Computed values

We ran HSE06 on KNaPb2Br6 in R3, #146 and found that its calculated minimum vertical gap between the valence and conduction bands is 3.54 eV, its calculated band gap in the presence of spin-orbit coupling is 2.43 eV and its calculated lowest direct energy gap with spin–orbit effects is 2.45 eV.

When BiInO3 in Pnma, #62 is calculated with HSE06, the calculated minimum vertical gap between the valence and conduction bands is 3.81 eV, the calculated band gap in the presence of spin-orbit coupling is 3.38 eV and the calculated lowest direct energy gap with spin–orbit effects is 3.50 eV.

We ran HSE06 on YbFeOSe in P63mc, #186 and found that its calculated minimum vertical gap between the valence and conduction bands is 1.51 eV.

We ran HSE06 on Rb2KGaBi2 in Ibam, #72 and found that its calculated minimum vertical gap between the valence and conduction bands is 0.68 eV, its calculated band gap in the presence of spin-orbit coupling is 0.13 eV and its calculated lowest direct energy gap with spin–orbit effects is 0.13 eV.

We ran HSE06 on CsK2MnCl5 in I4/mcm, #140 and found that its calculated minimum vertical gap between the valence and conduction bands is 5.68 eV.

When C11H7Br2N5O6 in P-1 is calculated with HSE06, the calculated minimum vertical gap between the valence and conduction bands is 2.35 eV and the calculated band gap in the presence of spin-orbit coupling is 2.28 eV.

When CaBi2TiO6 in R3 is calculated with r2SCAN, the calculated minimum vertical gap between the valence and conduction bands is 3.43 eV and the calculated band gap in the presence of spin-orbit coupling is 2.82 eV.

When TlCdAsBr6 in P312, #149 is calculated with HSE06, the calculated minimum vertical gap between the valence and conduction bands is 3.36 eV, the calculated band gap in the presence of spin-orbit coupling is 2.89 eV and the calculated lowest direct energy gap with spin–orbit effects is 3.26 eV.

When Rb3Tl3PbCl8 in R-3m is calculated with HSE06, the calculated minimum vertical gap between the valence and conduction bands is 4.48 eV, the calculated band gap in the presence of spin-orbit coupling is 4.18 eV and the calculated lowest direct energy gap with spin–orbit effects is 4.18 eV.

When Na2LiMnF6 in P21/c is calculated with HSE06, the calculated minimum vertical gap between the valence and conduction bands is 3.58 eV.

When Ba3ScNp2O9 in Cm is calculated with HSE06, the calculated minimum vertical gap between the valence and conduction bands is 3.18 eV.

We ran GW (G0W0 from r2SCAN) on ordered GaAs0.75P0.25 in P-43m, #215 and found that its calculated minimum vertical gap between the valence and conduction bands is 1.79 eV, its Z(VBM) is 0.78, its quasiparticle weight at the conduction band minimum is 0.79, its calculated band gap in the presence of spin-orbit coupling is 1.70 eV and its calculated lowest direct energy gap with spin–orbit effects is 1.70 eV. Measurements on GaAs0.75P0.25 (alloy, F-43m) find a band gap of 1.72 eV (film, photoluminescence).

When C15H20Cl2NRh in P21/m, #11 is calculated with HSE06, the calculated minimum vertical gap between the valence and conduction bands is 3.77 eV and the calculated band gap in the presence of spin-orbit coupling is 3.74 eV.

When In5SnSb3Te in P1, #1 is calculated with HSE06, the calculated minimum vertical gap between the valence and conduction bands is 0.31 eV, the calculated band gap in the presence of spin-orbit coupling is 0.09 eV and the calculated lowest direct energy gap with spin–orbit effects is 0.09 eV.

We ran HSE06 on C8H10N6O2 in P21/c, #14 and found that its calculated minimum vertical gap between the valence and conduction bands is 3.69 eV and its calculated band gap in the presence of spin-orbit coupling is 3.68 eV.

We ran HSE06 on RbNaMgP2O7 in Cmc21, #36 and found that its calculated minimum vertical gap between the valence and conduction bands is 5.97 eV and its calculated band gap in the presence of spin-orbit coupling is 5.96 eV.

We ran HSE06 on NaBrF4 in I4/mcm, #140 and found that its calculated minimum vertical gap between the valence and conduction bands is 4.85 eV and its calculated band gap in the presence of spin-orbit coupling is 4.81 eV.

We ran HSE06 on MnAlGeO5 in Pnnm and found that its calculated minimum vertical gap between the valence and conduction bands is 3.92 eV.

We ran HSE06 on Zr2TiNi4Sb4 in I-42m, #121 and found that its calculated minimum vertical gap between the valence and conduction bands is 1.16 eV, its calculated band gap in the presence of spin-orbit coupling is 0.68 eV and its calculated lowest direct energy gap with spin–orbit effects is 1.14 eV.

When C14H12Cl2Cu2N6 in C2/c, #15 is calculated with HSE06, the calculated minimum vertical gap between the valence and conduction bands is 2.64 eV and the calculated band gap in the presence of spin-orbit coupling is 2.40 eV.

When ErY3S6 in R-3, #148 is calculated with HSE06 (remark: 4f levels left out), the calculated minimum vertical gap between the valence and conduction bands is 3.64 eV.

We ran HSE06 on C7H6Cl4N2O2 in Cc and found that its calculated minimum vertical gap between the valence and conduction bands is 3.79 eV and its calculated band gap in the presence of spin-orbit coupling is 3.79 eV.

We ran GW (G0W0 from r2SCAN) on ordered MgTe0.2Se0.8 in I-4m2, #119 and found that its calculated minimum vertical gap between the valence and conduction bands is 3.89 eV, its Z(VBM) is 0.79, its quasiparticle weight at the conduction band minimum is 0.82, its calculated band gap in the presence of spin-orbit coupling is 3.66 eV and its calculated lowest direct energy gap with spin–orbit effects is 3.66 eV.

We ran HSE06 on Rb2AuTaS4 in Fddd, #70 and found that its calculated minimum vertical gap between the valence and conduction bands is 2.93 eV, its calculated band gap in the presence of spin-orbit coupling is 2.70 eV and its calculated lowest direct energy gap with spin–orbit effects is 2.88 eV.